When Pb₂MgS₂Se (#164) (+3% biaxial strain in the (0001) plane) is calculated with PBEsol, the E(ε) − E(0) is 10.99 meV/atom and the mean in-plane normal stress in the tension-positive convention is 2.483 GPa.

We ran MACE-MPA-0 (machine-learned potential) on L12 FeNi₃ (#221) (+0.5% uniaxial strain along [111]) and found that its cell volume per atom is 11 Å3/atom. When unstrained FeNi3 (Pm-3m) is measured, the volume is 11.14 Å³/atom (diffraction).

We ran PBEsol on GaAlPAs (R3m) (-0.5% biaxial strain in the (11-20) plane) and found that its wavenumber of the lowest-lying optical phonon at the Brillouin zone centre (negative if imaginary) is 77.91 cm⁻¹.

We ran PBE+D3(BJ) on LuAuH₂F₂ (#160) and found that its calculated energy band gap is 0.0 eV.

We ran PBEsol on GaAlNP (P3m1) (-1% biaxial strain in the (10-10) plane) and found that its E(ε) − E(0) is 2.107 meV/atom and its mean in-plane normal stress in the tension-positive convention is -1.985 GPa.

When ordered Si₀.₅Ge₀.₅ (#12) (-1.5% biaxial strain in the (100) plane) is calculated with PBE, the average electron effective mass is 0.28 m_0.

When SnGe₃Si₂N₈ (#6) (+3% shear strain between [001] and [010]) is calculated with PBE+D3 (remark: doubtful), the orientationally averaged effective hole mass (harmonic average) is 1.480 m_0.

We ran PBE on CaMn₂Sb₂ (#164) (at 4 GPa) and found that its a is 4.335 Å, its c-axis length is 7.285 Å, its theoretical density is 5.510 g/cc, its mean nearest-neighbour (NN) spacing is 2.704 Å, its shortest Mn nearest-neighbour distance is 2.601 Å and its longest Mn bond length in the first coordination shell is 2.982 Å. Measurements on CaMn2Sb2 (P-3m1) at ambient pressure find a = 4.536, c = 7.493 Å (single crystal, single-crystal XRD).

We ran PBEsol on HfN (#194) and found that its cell volume per atom is 11 Å3/atom. In the lab, HfN (Fm-3m) shows a volume of 11.53 Å³/atom (diffraction).

When Pt3Mg3SnSb (Pmm2) is calculated with SevenNet-l3i5 (machine-learned potential) (remark: doubtful: it relaxed to a cell whose proportions differ from the given one's by over 8%), the cell volume per atom is 18 Å3/atom.

When PdFe₂CoNi₈ (#123) is calculated with MACE-MPA-0 (machine-learned potential), the heat of formation is 0.0 eV per atom.

When GaTa (#194) is calculated with PET-OMAD-S (machine-learned potential), the cell volume per atom is 22 Å3/atom.

When Y₂TaNbO₈ (#21) (at 3 GPa) is calculated with PBE, the cell volume per atom is 15 Å3/atom.

We ran PW91 on CsCl-type HfOs (-2% biaxial strain in the (111) plane) and found that its cell volume per atom is 17 Å3/atom. Experiment gives unstrained HfOs (Pm-3m) a volume of 16.99 Å³/atom (diffraction).

When MnCoW₂O₈ (#3) is calculated with PBEsol, the magnetic moment is 0.6 μB/atom.

When rock-salt CdTe (Fm-3m) (-4.5% biaxial strain in the (001) plane) is calculated with MACE-MPA-0 (machine-learned potential), the E(ε) − E(0) is 37.15 meV/atom and the mean in-plane normal stress in the tension-positive convention is -5.149 GPa.

When Ba4PbZr5O15 (Cmmm) is calculated with PBE, the cell volume per atom is 15 Å3/atom.

When ordered Hf₀.₅Zr₀.₅Se₂ (#119) (+1.5% uniaxial strain along [001]) is calculated with PBE, the E(ε) − E(0) is 0.473 meV/atom and the uniaxial stress (tension positive) is 0.395 GPa.

When FeCoNi2B2 (Fmm2) (+2.4% uniaxial strain along [010]) is calculated with PBEsol, the longest Co bond length in the first coordination shell is 2.678 Å and the average transverse strain is -0.709 %.

When NbNiSi (#216) (-2.25% biaxial strain in the (111) plane) is calculated with PBEsol, the cell volume per atom is 15 Å3/atom.

When TaSbO₅ (#6) (+3.6% uniaxial strain along [010]) is calculated with PBE (remark: doubtful), the longest Sb bond length in the first coordination shell is 2.140 Å.

When NbMo₃S₈ (#187) (+3% biaxial strain in the (0001) plane) is calculated with PBE (remark: doubtful), the DOS within ~0.4 eV of E_F is 0.197 states/eV per atom.

We ran PBEsol on Ni₂NH (#115) (at 4 GPa) and found that its a is 2.601 Å, its c-axis length is 4.667 Å, its theoretical density is 6.963 g/cc, its mean nearest-neighbour (NN) spacing is 1.715 Å, its shortest Ni nearest-neighbour distance is 1.680 Å and its longest Ni bond length in the first coordination shell is 1.817 Å.

When Y₂ZnSe₄ spinel is calculated with MACE-MPA-0 (machine-learned potential) (remark: without LO-TO splitting), the highest optical phonon frequency at Γ is 215 cm⁻¹.

We ran PBE on YAlO₃ (#155) (remark: without LO-TO splitting) and found that its highest optical phonon frequency at Γ is 678 cm⁻¹.

When TiSTe (#164) is calculated with LAK, the calculated energy band gap is 0.0 eV.

When rock-salt YS (Fm-3m) is calculated with PBE, the cell volume per atom is 21 Å3/atom. Experimentally, it has a volume of 20.65 Å³/atom (diffraction).

When SnGeSi₄N₈ (#6) (-1.5% biaxial strain in the (001) plane) is calculated with PBE, the longest Si bond length in the first coordination shell is 1.802 Å and the lattice strain Δd/d_0 of the (001) planes is 1.181 %.

We ran PBE on MgZnO2 (R-3m) (+2% biaxial strain in the (0001) plane, other dimensions held) (remark: without LO-TO splitting) and found that its highest optical phonon frequency at Γ is 497 cm⁻¹.

We ran SCAN on Ge₅Si (#164) (-3% biaxial strain in the (0001) plane) and found that its cell volume per atom is 21 Å3/atom.

We ran PET-OMat-S (machine-learned potential) on ordered Hf₀.₅Ti₀.₅N (#123) (+0.5% biaxial strain in the (100) plane) and found that its E(ε) − E(0) is 0.830 meV/atom and its mean in-plane normal stress in the tension-positive convention is 2.435 GPa.

When HfTa₂WC₄ (#160) (-2% biaxial strain in the (0001) plane) is calculated with MACE-MPA-0 (machine-learned potential), the E(ε) − E(0) is 17.79 meV/atom and the mean in-plane normal stress in the tension-positive convention is -12.98 GPa.